Calculations on SnSi2 [I41/amd] with r²SCAN yield a lattice constant a of 4.100 Å, a lattice constant c of 17.55 Å, a density of 3.937 g/cm³, a mean distance to the nearest neighbour of 2.466 Å, a shortest distance from Si to its first shell of neighbours of 2.410 Å and a longest distance from Si to its first shell of neighbours of 2.576 Å.

Calculations on O2S [C2/c] with rVV10 (remark: doubtful) yield a lattice constant a of 7.813 Å.

Calculations on BiHgOTe [Cmme] (under 1.5 GPa pressure) with r²SCAN yield a lattice constant a of 5.783 Å, a lattice constant b of 5.718 Å, a lattice constant c of 11.27 Å, a density of 9.860 g/cm³, a mean distance to the nearest neighbour of 2.656 Å and a mean distance from the Hg site to its 6 nearest neighbours of 2.929 Å.

Calculations on S3Se2TeTi3 [R3] (under 0.5 GPa pressure) with r²SCAN+D3(BJ) yield a lattice constant a of 6.049 Å, a lattice constant c of 18.04 Å, a density of 4.578 g/cm³, a mean distance to the nearest neighbour of 2.471 Å, a shortest distance from Se to its first shell of neighbours of 2.562 Å and a longest distance from Se to its first shell of neighbours of 2.562 Å.

With r²SCAN, we obtain for B20 GeRu [P2_13] (under biaxial strain of +0.75% in the (111) plane) a lattice constant a of 4.871 Å, a density of 9.982 g/cm³, a mean distance to the nearest neighbour of 2.452 Å, a shortest distance from Ru to its first shell of neighbours of 2.440 Å, a longest distance from Ru to its first shell of neighbours of 2.995 Å and a strain normal to the (111) plane of -0.441 %. In experiments on unstrained GeRu (FeSi type, P213), a = 4.846 Å (x-ray diffraction).

Calculations on Nb2W5 [R-3m] (under biaxial strain of +1% in the (0001) plane) with r²SCAN yield a lattice constant a of 4.571 Å, a lattice constant c of 19.25 Å, a density of 15.81 g/cm³, a mean distance to the nearest neighbour of 2.721 Å, a shortest distance from Nb to its first shell of neighbours of 2.768 Å and a longest distance from Nb to its first shell of neighbours of 2.807 Å.

With GGA-PBEsol, we obtain for Ag2Ga2GeO6 [C2/m] (under 9 GPa pressure) a lattice constant a of 4.985 Å, a lattice constant b of 8.639 Å, a lattice constant c of 5.909 Å, a density of 6.837 g/cm³, a mean distance to the nearest neighbour of 1.937 Å and a shortest distance from Ga to its first shell of neighbours of 1.952 Å.

With r²SCAN, we obtain for SnHgS2 [P3m1] a lattice constant a of 3.656 Å, a lattice constant c of 9.703 Å, a density of 5.670 g/cm³ and a mean distance to the nearest neighbour of 2.844 Å.

Calculations on MoTa7 [Cmmm] (under biaxial strain of -0.8% in the (010) plane) with r²SCAN yield a lattice constant a of 6.529 Å, a lattice constant b of 13.27 Å, a lattice constant c of 3.247 Å, a density of 16.09 g/cm³, a mean distance to the nearest neighbour of 2.810 Å and a shortest distance from Mo to its first shell of neighbours of 2.785 Å.

With r²SCAN+D3(BJ), we obtain for Hf3Te2 [I4/mmm] a lattice constant a of 3.682 Å, a lattice constant c of 18.19 Å, a density of 10.65 g/cm³ and a mean distance to the nearest neighbour of 2.936 Å. In the lab, Hf3Te2 (I4/mmm) shows a = 3.684, c = 17.901 Å (cell quoted from ICSD entry 75936).

Calculations on NPtScTi2 [I4/mcm] with r²SCAN yield a lattice constant a of 5.728 Å, a lattice constant c of 8.800 Å, a density of 8.046 g/cm³ and a mean distance to the nearest neighbour of 2.227 Å.

With r²SCAN, we obtain for Br4CaCl2Li2Mg [P1] (+2% [010] uniaxial strain) a lattice constant a of 6.692 Å, a lattice constant b of 6.938 Å, a lattice constant c of 7.348 Å, a density of 3.117 g/cm³, a mean distance to the nearest neighbour of 2.565 Å and a shortest distance from Ca to its first shell of neighbours of 2.706 Å.

Calculations on Ge5N8Si [Cc] with r²SCAN yield a lattice constant a of 8.147 Å, a lattice constant b of 14.04 Å, a lattice constant c of 5.887 Å, a density of 4.966 g/cm³, a mean distance to the nearest neighbour of 1.795 Å and a β of the conventional cell of 90.11 °.

Calculations on CsAu [Cmcm] with r²SCAN yield a lattice constant a of 5.058 Å, a lattice constant b of 12.71 Å, a lattice constant c of 5.008 Å, a density of 6.809 g/cm³ and a mean distance to the nearest neighbour of 3.270 Å. When CsAu (CsCl type, Pm-3m) is measured, the density is 7.065 g/cm³.

With HSE, we obtain for Cd2Hg2ZnS5 [R3m] (-0.75% biaxial strain in the (0001) plane) a lattice constant a of 4.072 Å, a lattice constant c of 50.83 Å, a density of 5.813 g/cm³, a mean distance to the nearest neighbour of 2.485 Å, a shortest distance from S to its first shell of neighbours of 2.339 Å and a longest distance from S to its first shell of neighbours of 2.544 Å.

With HSE, we obtain for BaS3Sr2 [P-3m1] a lattice constant a of 4.352 Å, a lattice constant c of 10.69 Å, a density of 3.871 g/cm³, a mean distance to the nearest neighbour of 3.062 Å and a mean distance from Ba to its 6 nearest neighbours of 3.157 Å.

With r²SCAN, we obtain for Ta4W [R-3m] a lattice constant a of 4.625 Å, a lattice constant c of 14.21 Å, a density of 17.18 g/cm³, a mean distance to the nearest neighbour of 2.790 Å, a shortest distance from Ta to its first shell of neighbours of 2.770 Å and a longest distance from Ta to its first shell of neighbours of 3.255 Å.

With r²SCAN, we obtain for Cd5S5SeZn [P3m1] a lattice constant a of 4.131 Å, a lattice constant c of 20.26 Å, a density of 4.806 g/cm³ and a mean distance to the nearest neighbour of 2.501 Å.

With HSE, we obtain for Cl3FRb2V [Immm] (+0.8% [001] uniaxial strain) (remark: not the ground state) a lattice constant a of 4.223 Å, a lattice constant b of 5.097 Å, a lattice constant c of 16.83 Å, a density of 3.183 g/cm³, a mean distance to the nearest neighbour of 2.620 Å and a shortest distance from F to its first shell of neighbours of 2.111 Å.

Calculations on CGeSi5Sn [Pmm2] with r²SCAN yield a lattice constant a of 3.779 Å, a lattice constant b of 7.601 Å, a lattice constant c of 5.327 Å, a density of 3.731 g/cm³, a mean distance to the nearest neighbour of 2.203 Å and a shortest distance from Ge to its first shell of neighbours of 2.182 Å.

Calculations on AsB2N [P-4m2] (under 7.5 GPa pressure) with r²SCAN yield a lattice constant a of 2.955 Å, a lattice constant c of 4.237 Å, a density of 4.961 g/cm³, a mean distance to the nearest neighbour of 1.762 Å, a shortest distance from B to its first shell of neighbours of 1.696 Å and a longest distance from B to its first shell of neighbours of 1.696 Å.

With r²SCAN, we obtain for AuNi2Sn2 [P3m1] (under 12 GPa pressure) a lattice constant a of 4.179 Å, a lattice constant c of 5.182 Å, a density of 11.69 g/cm³, a mean distance to the nearest neighbour of 2.517 Å, a shortest distance from Ni to its first shell of neighbours of 2.443 Å and a longest distance from Ni to its first shell of neighbours of 2.744 Å.

Calculations on Hg2SnSiAs4 [I-4] (+2% biaxial strain in the (001) plane) with r²SCAN yield a lattice constant a of 6.145 Å, a lattice constant c of 11.29 Å, a density of 6.602 g/cm³, a mean distance to the nearest neighbour of 2.490 Å, a shortest distance from Sn to its first shell of neighbours of 2.639 Å and a longest distance from Sn to its first shell of neighbours of 2.639 Å.

Calculations on Cd4S4SeZn [R3m] with r²SCAN yield a lattice constant a of 4.122 Å, a lattice constant c of 50.63 Å, a density of 4.828 g/cm³, a mean distance to the nearest neighbour of 2.492 Å, a shortest distance from Zn to its first shell of neighbours of 2.328 Å and a longest distance from Zn to its first shell of neighbours of 2.499 Å.

With r²SCAN, we obtain for C3TiZr2 [I4/mmm] a lattice constant a of 3.262 Å, a lattice constant c of 13.75 Å, a density of 6.045 g/cm³ and a mean distance to the nearest neighbour of 2.230 Å.

With HSE, we obtain for Ba2O5Sc2 [P4/mmm] a lattice constant a of 4.132 Å, a lattice constant c of 8.231 Å, a density of 5.253 g/cm³, a mean distance to the nearest neighbour of 2.215 Å, a shortest distance from Ba to its first shell of neighbours of 2.751 Å and a longest distance from Ba to its first shell of neighbours of 3.091 Å.

Calculations on FrBrCl [C2/m] with r²SCAN yield a lattice constant a of 22.34 Å, a lattice constant b of 4.917 Å, a lattice constant c of 4.917 Å, a density of 4.265 g/cm³, a mean distance to the nearest neighbour of 2.937 Å and a β of the conventional cell of 102.6 °.

Calculations on c-Hf3N4 with r²SCAN yield a lattice constant a of 6.708 Å, a density of 13.02 g/cm³ and a mean distance to the nearest neighbour of 2.194 Å. In the lab, it shows a = 6.701 Å (diffraction) and a density of 13.06 g/cm³ (cubic (c-Hf3N4)).

With HSE, we obtain for Bi2S3 [R-3c] (+1.6% [0001] uniaxial strain) a lattice constant a of 7.178 Å, a lattice constant c of 18.83 Å, a density of 6.097 g/cm³, a mean distance to the nearest neighbour of 2.753 Å, a shortest distance from Bi to its first shell of neighbours of 2.753 Å and a longest distance from Bi to its first shell of neighbours of 2.890 Å. Experiment gives unstrained Bi2S3 (bismuthinite, stibnite type, Pnma) a density of 6.8081 g/cm³ (299 K, X-ray diffraction).

Calculations on Ni4S3Te [Pm] (-0.75% [100] uniaxial strain) with r²SCAN+rVV10 yield a lattice constant a of 6.213 Å, a lattice constant b of 3.639 Å, a lattice constant c of 6.378 Å, a density of 5.597 g/cm³, a mean distance to the nearest neighbour of 2.199 Å and a shortest distance from Te to its first shell of neighbours of 2.442 Å.

Calculations on Al3As4GaIn2P2 [Cm] (under 3 GPa pressure) with HSE yield a lattice constant a of 20.94 Å, a lattice constant b of 4.010 Å, a lattice constant c of 6.943 Å, a density of 4.478 g/cm³, a mean distance to the nearest neighbour of 2.435 Å and a shortest distance from P to its first shell of neighbours of 2.412 Å.

With HSE, we obtain for AuCl3K4 [Pm-3m] a lattice constant a of 6.479 Å, a density of 2.807 g/cm³, a mean distance to the nearest neighbour of 3.239 Å and a mean distance from K to its 6 nearest neighbours of 3.239 Å.